First-principles data

Hf2ZrTiO8 in C2/m / TASK / hole effective mass (harmonic mean over directions): 2.151 m₀
Ni3PtGe2Si2 in Pm / MACE-MPA-0 (machine-learned potential) / bulk modulus B_0: 147 GPa
Mo2Ga2C in P63/mmc, +1.6% uniaxial strain along [0001], other dimensions held / optPBE-vdW / calculated E_g: 0.00 eV; vs measured: unstrained Mo2Ga2C (P63/mmc): band gap = 0 eV (metallic, no gap)
Ni2CuSn in P4/mmm / revTPSS (remark: doubtful: it includes the strain energy of another functional's geometry) / relative energy vs. the Fm-3m polymorph: 19.04 meV/atom